Computed values

formula; space group; case; method; remark; result; lab value
AgK2AsSeS3; Cm, monoclinic; -; PBEsol; -; "onset of strong absorption (10 per μm) 1.483 eV; reflectance at 589 nm 15.29 %; refractive index at 589 nm 2.148; extinction coefficient at 589 nm 0.484; refractive index at 193 nm 2.098; extinction coefficient at 193 nm 1.584"; -
VTlCsF2Br4; I-4m2, tetragonal; -; WC; -; calculated band gap 0.63 eV; -
CuCl2; P21/c; -; LDA (VWN); -; largest spin moment on one atom 0.000 μB; CuCl2 (monoclinic layered, C2/m): ordered moment = 0.5 μB (for Cu, 2 K, neutron powder diffraction)
Sn2TaS3Se3; P3m1, trigonal; -; LDA; -; density of states within about 0.2 eV of the Fermi level 0.278 states/eV per atom; -
BeMnSe2; I-42d, tetragonal; -; PET-OMat-S (machine-learned potential); not the ground state; formation energy -0.58 eV/atom; -
PuF3; P63/mmc, hexagonal; -; PBEsol; -; "lattice constant a 4.072 Å; lattice constant c 7.111 Å; density 9.794 g/cm³; mean distance to the nearest neighbour 2.341 Å"; a = 4.095, c = 7.255 Å, density = 9.488 g/cm³
PbMg6O8; Fm-3m, cubic; -; LDA; -; mean electron effective mass 0.35 m_e; -
CoFe3Pr2Si4; P4mm, tetragonal; -; PBE; -; formation energy -0.53 eV/atom; -
Al4CO4; Cmc21; -; HSE06+BSE; -; "reflectance at 589 nm 9.871 %; refractive index at 589 nm 1.916"; Al4CO4 (orthorhombic): refractive index = 2.01 (at 589 nm, greatest principal value)
ordered Cs1.5Rb0.5S; P-4m2, tetragonal; -; HSE06; -; "lattice constant a 5.713 Å; lattice constant c 8.079 Å; density 3.452 g/cm³; mean distance to the nearest neighbour 3.490 Å"; -
PbCaBa; Pnma, orthorhombic; at 1 GPa; BLYP; -; calculated smallest direct gap 0.268 eV; -
ZnZr2N; Cmcm, orthorhombic; -; r2SCAN; -; "density of states within about 0.2 eV of the Fermi level 0.449 states/eV per atom; shear modulus (Hill average) 94.86 GPa; Young's modulus (Hill average) 234.8 GPa; Poisson's ratio (Hill average) 0.238; longitudinal speed of sound in a polycrystal 6.292 km/s; transverse speed of sound in a polycrystal 3.690 km/s"; -
Mg3ZnV2O8; R-3m; +2.4% uniaxial strain along [0001]; r2SCAN; -; volume 10.5 Å³/atom; -
TiFe3Al2; P4/mmm; -2.4% biaxial strain in the (001) plane; PBEsol+SOC; -; calculated band gap 0.00 eV; -
NiZr3; Pm-3n, cubic; -; MACE-MPA-0 (machine-learned potential); -; "shear modulus (Hill average) 15.81 GPa; Young's modulus (Hill average) 45.04 GPa; elastic constant C11 138.5 GPa; elastic constant C12 79.80 GPa; elastic constant C44 10.17 GPa; Poisson's ratio (Hill average) 0.424"; -
Al4PBiSb2; I-42m, tetragonal; -; HSE06; -; calculated band gap 1.23 eV; -
Au2BaP4; Fddd, orthorhombic; at 6 GPa; CAM-B3LYP; -; calculated band gap 3.50 eV; -
chalcopyrite CdGeP2; -; chemically ordered, I-4; PBEsol; -; volume 22.1 Å³/atom; CdGeP2 (I-42d): volume = 22.15 Å³/atom (diffraction)
CdRb2GeTe4; I-42m, tetragonal; -; PBEsol; -; formation energy -0.57 eV/atom; -
Cu3NiPt2; C2/m, monoclinic; -; r2SCAN; -; volume 12.7 Å³/atom; -
Mg2Zr4CN; P-3m1; -; PET-OMAD-S (machine-learned potential); without LO-TO splitting; highest zone-center phonon frequency 586 cm-1; -
Cu4Si; I4/m, tetragonal; -; r2SCAN+D3(BJ)-ATM; -; volume 11.4 Å³/atom; -
GaMnGe; P4/nmm, tetragonal; biaxially strained by +3.6% in the (001) plane; rSCAN; -; "density of states within about 0.2 eV of the Fermi level 0.539 states/eV per atom; spin polarisation near the Fermi level -30.40 %; largest spin moment on one atom 3.214 μB"; unstrained GaMnGe (Cu2Sb type, P4/nmm): ordered moment = 1.66 μB (for Mn, M(I) site)
CsBi2NbSe6; C2/m; -; SevenNet-l3i5 (machine-learned potential); doubtful: it relaxed to a cell whose proportions differ from the given one's by over 8%; bulk modulus 12 GPa; -